Computed values

When monoclinic Ni₂S₅ in P2₁ is calculated with PBE, the D_calc is 2.51 g cm⁻³, the energy relative to the most stable decomposition products is 49 meV per atom and the cohesive energy Ec is 3.75 eV/atom. Experimentally, RbCdCl3 (Pnma) has a volume of 26.90 Å³/atom (diffraction). We ran r²SCAN+rVV10 on RbCdCl3 in P4/mmm and found that its atomic volume is 26.5 Å^3/atom. When monoclinic PtBiTe₅Br₃ in Cc is calculated with r²SCAN+D4, the calculated energy band gap is 1.01 eV. We ran r²SCAN+U on monoclinic CuNiBO₃F in Pc and found that its atomic volume is 9.6 Å^3/atom.